How well do first-principles methods describe MnSO4·5H2O (P-1)?

Volume. Calculations give 8.68 Å³/atom with r2SCAN+U+rVV10. Experiment gives 9.04 Å³/atom (diffraction).

Density. Calculations give 2.2 g/cm³ with r2SCAN+U+rVV10. Experiment gives 2.103 g/cm³ (288 K).

Formation energy. Calculations give -1.306 eV/atom with r2SCAN+U+rVV10. Experiment gives -609.6 kcal/mol for MnSO4(H2O)5, or -1.259 eV/atom (formation enthalpy, 298 K, solution calorimetry) and -2553 kJ/mol for MnSO4(H2O)5, or -1.26 eV/atom (formation enthalpy, 298 K).